Formula  Symmetry  System  experiment  Method  Remark  Result
Ti6Rh7Al16  Fm-3m  Nb substituting for Ti, 1 in 6  -  rSCAN  doubtful: it includes the strain energy of another functional's geometry  ΔE_sub 0.0 eV
LuF3  Pm-3m  neutral Li interstitial, 32-atom cell  -  PBEsol  -  total magnetic moment per cell 1 μB; largest local magnetic moment (spin contribution) 0.018 μB
YAG (Y3Al5O12)  Ia-3d  -  formation enthalpy -3.719 eV/atom (298 K, calorimetry)  HSE06  -  enthalpy of formation -3.4 eV/atom
Pd6Ge2Sb  P-62m  (10-10) surface, 12.3 Å film  -  r2SCAN+SOC  -  DOS near EF (about ±0.2 eV) 0.237 states/eV per atom